DFT results

| compound | symmetry | system | functional | remark | result | lab value |
|---|---|---|---|---|---|---|
| ReIr3 | P63/mmc | - | mBEEF | - | heat of formation -0.15 eV per atom | - |
| CdHg3Te4 | Amm2 | +1.8% shear strain between [001] and [100] | Stillinger-Weber (force field) | - | frequency of the lowest Γ-point optical mode (negative values denote imaginary frequencies) 39.75 cm-1 | - |
| Na2NiO2 | R-3m | on the lattice of Ag2NiO2 | HSE06 | doubtful: it relaxed to a cell whose proportions differ from the given one's by over 8% | net magnetization 0.31 Bohr magnetons per atom | - |
| CdGa4Sb4Te | R3m, no. 160 | - | r2SCANh | - | calculated band-gap energy 0.75 eV | CdGa4Sb4Te (alloy, F-43m): band gap 0.8 eV (300 K, handbook value) |
| HgMg3S2Se2 | Pmm2, no. 25 | - | MACE-MPA-0 (machine-learned potential) | - | heat of formation -1.03 eV per atom | - |
| ZrMoS4 | Pmmn | - | HSE06+D3(BJ) | without LO-TO splitting | ω_max(Γ) 430 cm-1 | - |
| TiMo2 | P4/nmm, no. 129 | - | PBEsol | - | stiffness matrix element C33 306.8 GPa; stiffness matrix element C44 77.32 GPa; orientationally averaged unscreened plasma frequency 5.218 eV; ħω_p,ab 5.704 eV; free-carrier plasma energy in the c direction 4.075 eV; mean ρ_0 × λ over crystal directions 7.760 10⁻¹⁶ Ω m² | - |
| ZrCu2Zn | Fm-3m, no. 225 | - | PET-MAD-S 1.6 (machine-learned potential) | without LO-TO splitting | ω_max(Γ) 227 cm-1 | - |
| Zn2BN2Cl | C2/c, no. 15 | - | r²SCAN | - | frequency of the lowest Γ-point optical mode (negative values denote imaginary frequencies) 72.41 cm-1; mean clamped-ion dielectric constant 4.075; directionally averaged long-wavelength refractive index 2.019 | - |
| ordered ZnSe0.25Te0.75 | Pmm2, no. 25 | - | LDA+U | - | atomic volume 25.3 Å³ per atom | - |
| BaLuO6I | P312, no. 149 | - | PBEsol | - | frequency of the lowest Γ-point optical mode (negative values denote imaginary frequencies) 65.49 cm-1; mean clamped-ion dielectric constant 3.497; directionally averaged long-wavelength refractive index 1.870; Δn (n_e − n_o) -0.157 | - |
| HfZrTa2Ge2 | I4mm, no. 107 | - | r2SCAN+SOC | - | heat of formation -0.67 eV per atom | - |
| Sn5Si2C | P3m1, no. 156 | at 4 GPa | r²SCAN | - | atomic volume 24.7 Å³ per atom | - |
| BaIrBr6 | R-3m, no. 166 | - | r²SCAN | doubtful | frequency of the lowest Γ-point optical mode (negative values denote imaginary frequencies) -30.11 cm-1 | - |
| CrNiP | P-62m, no. 189 | - | SevenNet-l3i5 (machine-learned potential) | - | atomic volume 11.4 Å³ per atom | - |
| Ca2TeCl2 | P-3m1, no. 164 | - | HSE06 | - | calculated E_g (direct) 4.077 eV | - |